DFT results

Compound	Space group	System	Theory	Remark	Result	observed
LiCa$_{2}$In	Fm$\bar{3}$m	-	r2SCAN	-	average volume per atom 28.7 A^3/atom	-
Au$_{2}$WS$_{4}$	P$\bar{4}$2m	-1.5% uniaxial strain along [110]	PBE+D3(BJ)	-	length of lattice vector a 5.697 Å; c 5.159 Å; ρ 7.004 g/cc; mean nearest-neighbor separation 2.328 Å; shortest W nearest-neighbour distance 2.271 Å; longest W–neighbour distance in the first coordination sphere 2.271 Å	-
α-Na$_{2}$MoO$_{4}$	-	-0.5% uniaxial strain along [001]	rev-vdW-DF2	-	directionally averaged hole effective mass (harmonic mean) 6.299 m0	-
C54 TiSi2	Fddd	+2.4% uniaxial strain along [010]	r2SCAN	doubtful: the average over energy may be far from the value at the Fermi level itself, and can even change the other way	mean density of states in a window of roughly ±0.2 eV centred on E$_{F}$ 0.354 states/eV per atom	-
cubic CsSnBr3	Pm-3m	-	PBE+D3(BJ)	-	electron effective mass m* 0.11 m0	-
ordered CsGeBr$_{1.5}$I$_{1.5}$	Pmmm	-	PET-OMat-S (machine-learned potential)	without LO-TO splitting	maximum zone-center phonon frequency (no LO-TO splitting) 126 1/cm	-
ordered PbHf$_{0.5}$Ti$_{0.5}$O$_{3}$	Fm$\bar{3}$m	-1.5% biaxial strain in the (001) plane	PBEsol	-	ρ 9.639 g/cc; mean nearest-neighbor separation 2.119 Å; shortest Ti nearest-neighbour distance 1.919 Å; longest Ti–neighbour distance in the first coordination sphere 1.981 Å; out-of-plane strain normal to (001) 1.071 %	-
InHgO	P4/mmm	-	PBE	-	average volume per atom 20.4 A^3/atom	-
cubic perovskite BaTiO$_{3}$	-	-	HSE03	-	calculated minimum direct band gap 2.972 eV	band gap = 3.41 eV (thermal gap from high-temperature equilibrium conductivity (above 600 C), conductivity minimum vs PO2)
ordered Hf$_{0.25}$Zr$_{0.75}$O$_{2}$	P$\bar{4}$m2	-0.75% biaxial strain in the (001) plane	PBE	-	calculated minimum direct band gap 4.198 eV	-
ordered Hf$_{0.25}$Ti$_{0.75}$Si	Pmmm	+4.5% biaxial strain in the (001) plane	PBEsol	-	calculated electronic band gap 0.00 eV	-
CaZnO$_{2}$	P3m1	-1% biaxial strain in the (0001) plane	PBEsol	-	E$_{strained}$ − E$_{unstrained}$ 2.226 meV/atom; mean in-plane normal stress in the tension-positive convention -2.894 GPa	-
3C-SiC	F-43m	+0.5% biaxial strain in the (001) plane	GFN1-xTB (tight binding)	-	calculated electronic band gap 1.88 eV	unstrained SiC (3C, F-43m): band gap = 2.36 eV (approximate)
Ga2B3N3P2	Cm	-	PBEsol	-	electron effective mass m* 0.39 m0	-
ordered Cd$_{0.5}$Hg$_{0.5}$S$_{0.5}$Se$_{0.5}$	R3m	-	rSCAN	doubtful: it includes the strain energy of another functional's geometry	formation energy per atom -0.48 eV/atom	-
1T-TaS$_{2}$	-	-	LDA	-	average volume per atom 17.7 A^3/atom	TaS2 (Fmm2): volume = 35.06 Å³/atom (diffraction)